First-principles data

monoclinic CdZn2MgTe4 (space group Pm)
functional: PET-OMat-S (machine-learned potential)
transverse sound velocity v_t of the polycrystalline aggregate: 1.796 km/s
elastic Debye temperature θ_D: 187.6 K

tetragonal PtB (space group I4/mmm)
functional: DFT-PBEsol
(ρλ)_c: 55.05 10⁻¹⁶ Ω m²

h-BN (space group P63/mmc), at 4 GPa
functional: r2SCAN+rVV10
minimum optical phonon frequency ω_min at the Γ point (imaginary modes negative): 76.20 cm^-1
average lattice thermal conductivity at room temperature: 321.5 W/mK
in-plane (⊥ c) lattice thermal conductivity at room temperature: 471.5 W/mK
average lattice thermal conductivity of the isotopically pure crystal at room temperature: 394.9 W/mK
expt.: BN (h-BN, P63/mmc) at ambient pressure: thermal conductivity = 602 W/(m K) (in the basal plane, 298 K, trilayer, uncertainty 247); BN (hexagonal, P63/mmc) at ambient pressure: thermal conductivity = 0.2 W/(cm K) (ceramic, 293 K, hot-pressed)

K5H4Cl (space group Immm)
functional: SOGGA
minimum optical phonon frequency ω_min at the Γ point (imaginary modes negative): 44.90 cm^-1
orientationally averaged electronic relative permittivity ε_r,∞: 2.746
n_avg (long-wavelength limit, mean over directions): 1.657

HfIrSn (space group F-43m)
functional: vdW-DF3-opt1
volume per atom: 20.9 A^3/atom

Hf3PtAl3Si2 (space group P-62m)
functional: DFT-PBEsol
minimum optical phonon frequency ω_min at the Γ point (imaginary modes negative): 51.59 cm^-1
basal-plane resistivity due to electron-phonon scattering at room temperature: 119.5 uOhm cm
c-axis electron-phonon resistivity at room temperature: 185.1 uOhm cm
λ: 1.105
electronic MFP λ_e (T = 300 K): 1.734 nm

triclinic InAlCu2SeSTe2 (space group P1)
functional: DFT-PBEsol
theoretical band gap: 0.31 eV

kesterite-type ZnCu2SiTe4
functional: GW (G0W0 from r2SCAN)
theoretical E_g^dir: 1.220 eV
expt.: ZnCu2SiTe4 (tetragonal, I-42m): band gap = 1.47 eV

cubic TaHfF6 (space group Fm-3m)
functional: LAK
remark: doubtful: it includes the strain energy of another functional's geometry
E_form: -3.16 eV atom⁻¹

orthorhombic ZnBaO2 (space group Cmcm), (010) biaxial strain, ε = +1%
functional: DFT-r2SCAN
longest Zn–neighbour distance in the first coordination sphere: 2.016 Å
out-of-plane strain ε_⊥ for the (010) orientation: -0.738 %

trigonal ZnS (space group P3m1)
functional: DFT-PBEsol
static k value: 8.9
expt.: ZnS (F-43m): static permittivity = 8.9 (300 K, oscillator fit to infrared reflectivity)

cubic Sr4NaB3N6 (space group Im-3m)
functional: SG4
volume per atom: 15.0 A^3/atom
expt.: volume = 15.48 Å³/atom (diffraction)